Calculated properties

| Crystal | Symmetry | System | lab value | Method | Remark | Result |
|---|---|---|---|---|---|---|
| BaMoO3 | Fm-3m | - | BaMoO3 (perovskite type, Pm-3m): density 7.079 g/cm³ (X-ray cell volume) | r²SCAN+U | - | density 6.82 g/cm^3 |
| Sr2MnRhO6 | Cmc21 | - | - | r2SCAN | - | volume per atom 12 Å³ per atom |
| OsSbO4 | C2/c | - | - | r2SCAN | - | maximum magnetic moment on an individual atom 0.98 μ_B; net magnetization 0.00 T; energy of the lowest non-ferromagnetic order relative to the ferromagnetic state -123.2 meV per magnetic atom |
| Eu2O2Br | C2/m | - | - | r²SCAN+rVV10 | the magnetic order is undecided | maximum magnetic moment on an individual atom 6.35 μ_B; net magnetization 1.49 T; magnitude of the spin polarization at the Fermi level 100 %; energy of the lowest non-ferromagnetic order relative to the ferromagnetic state 2 meV per magnetic atom |
| defect chalcopyrite CdIn2Se4 | I-4 | - | - | r2SCAN | - | E_f -0.7 eV atom⁻¹ |
| TiSnF8 | P2/c | - | - | HSE06 | - | theoretical band gap Eg 6.5 eV |
| NaCrOF2 | C2/c | - | - | r2SCAN | - | magnetic moment per atom 0.0 μB per atom |
| MoCl3 | Pnna | - | MoCl3 (C2/c): volume 22.32 Å³/atom (diffraction) | r²SCAN+U+rVV10 | - | volume per atom 25 Å³ per atom |
| MnCoGa | P-3m1 | - | - | r2SCAN | - | E_f -0.2 eV atom⁻¹ |
| ZnPdF6 | R-3 | compare: mixture | - | RPBE against the same mixture | - | E_RPBE(compound) − E_RPBE(competing-phase mixture) -66 meV per atom |
| orthorhombic ZnGeN2 | Pna21 | - | - | PBE | - | magnetic moment per atom 0.0 μB per atom |
| SrRu2As2 | I4/mmm | - | - | PBE | - | bulk modulus B 77 GPa |